Calculated properties

1. YVN2 [R-3m]: DFT (PBEsol) bulk modulus B 238 GPa
2. half-Heusler HfPdSn: LAK mean atomic volume 22.0 A^3/atom; vs observed: volume 20.83 Å³/atom (diffraction)
3. Tl2BiOF5 [I4mm]: hybrid DFT (HSE06) mass per unit volume 6.313 g/cm³, mean nearest-neighbour distance 2.226 Å, unit-cell edge length a 6.207 Å, average of the 12 shortest interatomic distances from the Tl site 3.277 Å
4. CdZnPbO4 [Imma]: DFT (r2SCAN) wavenumber of the lowest-lying optical phonon at the Brillouin zone centre (negative if imaginary) 47.78 cm⁻¹, Tr(κL)/3 at 300 K 10.07 W/m·K, average lattice thermal conductivity of the isotopically pure crystal at 300 K 10.18 W/m·K
5. CaCo2GeP [I4mm]: WC (remark: doubtful: it includes the strain energy of another functional's geometry) ΔEf -0.74 eV/atom
6. Ti3O [R-3c]: HISS DOS within ~0.2 eV of EF 0.273 states/eV per atom
7. ordered CsIn0.5Ga0.5H2 [Amm2]: DFT (r2SCAN) ΔEf -0.28 eV/atom
8. InSe (indium monoselenide) [I4/mmm]: r2SCAN+D3(BJ) mass per unit volume 6.548 g/cm³, mean nearest-neighbour distance 2.642 Å, unit-cell edge length a 4.143 Å, c-axis lattice parameter 11.45 Å, min. NN distance for In 2.642 Å; vs observed: InSe (rhombohedral, R3m): density 5.59 g/cm³
9. Ti3Co2Ir3 [P-62m]: PET-OMat-S (machine-learned potential) Hill shear modulus 36.08 GPa, E_VRH 102.3 GPa, elastic tensor component C11 325.7 GPa, elastic tensor component C12 207.3 GPa, elastic tensor component C13 155.3 GPa, elastic tensor component C33 238.4 GPa
10. AgCaSbO4 [I-4]: DFT (r2SCAN) (remark: without LO-TO splitting) highest-frequency Γ mode without LO–TO splitting 736 cm⁻¹
11. GeO2 [C2/m]: vdW-DF3-opt1 mean atomic volume 9.9 A^3/atom; vs observed: GeO2 (P42/mnm): volume 9.23 Å³/atom (diffraction)
12. B2NP [I-42d], -2.4% biaxial strain in the (001) plane: HSE06+BSE BSE refractive index at 589 nm 2.752
13. ordered Mg0.6Zn0.4Se [I-4m2]: r2SCAN+D3(BJ) mean atomic volume 24.4 A^3/atom
14. ordered In0.5Ga0.5N [R3m]: hybrid DFT (HSE06) calculated band-gap energy 1.18 eV; vs observed: In0.5Ga0.5N (alloy, wurtzite, P63mc): band gap 1.75 eV (film, 295 K, optical absorption)
15. ordered Hg0.25Cd0.75Se0.25Te0.75 [R3m]: DFT (r2SCAN) mass per unit volume 6.144 g/cm³, mean nearest-neighbour distance 2.771 Å, unit-cell edge length a 4.576 Å, c-axis lattice parameter 44.69 Å, average of the 4 shortest interatomic distances from the Hg site 2.775 Å
16. RbLaTl2I6 [R3]: MS1 hole effective mass mh* harmonically averaged over directions 1.019 m_0